Computed values

We ran vdW-DF on HfZrO4 (space group P-4m2) (at 3 GPa) (remark: without LO-TO splitting) and found that its ω_max(Γ) is 643 cm⁻¹.

When cubic OZn (space group No. 216) (+3% biaxial strain in the (111) plane) is calculated with LDA (remark: without LO-TO splitting), the ω_max(Γ) is 379 cm⁻¹. In experiments on OZn (P63mc), the highest zone-centre phonon is 552 cm⁻¹ (the silent B1 mode, at 10 K, by inelastic neutron scattering, on a single crystal).

We ran GGA-PBEsol on cubic ordered ZnSe0.25S0.75 (space group No. 215) (remark: without LO-TO splitting) and found that its ω_max(Γ) is 310 cm⁻¹.

We ran GGA-PBEsol on cubic H6Mg2Os (space group No. 225) (+1% biaxial strain in the (111) plane) (remark: without LO-TO splitting) and found that its ω_max(Γ) is 2087 cm⁻¹.

When Sr2GaTaO6 (space group I4/m) (-3% uniaxial strain along [001]) is calculated with GGA-PBEsol (remark: without LO-TO splitting), the ω_max(Γ) is 871 cm⁻¹.

When CdTe (+0.5% uniaxial strain along [111]) is calculated with GGA-PBEsol (remark: without LO-TO splitting), the ω_max(Γ) is 141 cm⁻¹. In the lab, unstrained CdTe (F-43m) shows a highest zone-centre phonon of 141 cm⁻¹ (Raman scattering).

We ran GGA-PBEsol on orthorhombic Al2Ni (space group No. 71) (-1.6% biaxial strain in the (001) plane) (remark: without LO-TO splitting) and found that its ω_max(Γ) is 455 cm⁻¹.

We ran GGA-PBEsol on monoclinic O4WZn (+0.75% uniaxial strain along [100]) (remark: without LO-TO splitting) and found that its ω_max(Γ) is 876 cm⁻¹. As measured, unstrained O4WZn (P2/c) has a highest zone-centre phonon of 906.9 cm⁻¹ (Raman scattering).

When Mo2TiN3 (space group P2/m) is calculated with PET-OMAD-S (machine-learned potential) (remark: without LO-TO splitting), the ω_max(Γ) is 696 cm⁻¹.

We ran GGA-PBEsol on CsCl-type RhY (remark: without LO-TO splitting) and found that its ω_max(Γ) is 146 cm⁻¹.

We ran PET-OMat-S (machine-learned potential) on Au2Ni3Sn2 (space group Cm) (remark: without LO-TO splitting) and found that its ω_max(Γ) is 237 cm⁻¹.

When rock-salt AlP is calculated with optB88-vdW (remark: without LO-TO splitting), the ω_max(Γ) is 191 cm⁻¹. Experiment gives AlP (zincblende, F-43m) a zone-centre TO phonon of 54.5 meV.

We ran SevenNet-0 (machine-learned potential) on rhombohedral MoNbP3Ta (space group No. 146) (remark: without LO-TO splitting) and found that its ω_max(Γ) is 299 cm⁻¹.

When a sheet of MoSSe is calculated with GGA-PBE (remark: without LO-TO splitting), the ω_max(Γ) is 429 cm⁻¹.

When trigonal S2Ti (space group No. 164) (+1% biaxial strain in the (0001) plane) is calculated with PBE+D3(BJ) (remark: without LO-TO splitting), the ω_max(Γ) is 374 cm⁻¹.

When GaB2N2P (space group P3m1) is calculated with PET-OMat-S (machine-learned potential) (remark: without LO-TO splitting), the ω_max(Γ) is 1079 cm⁻¹.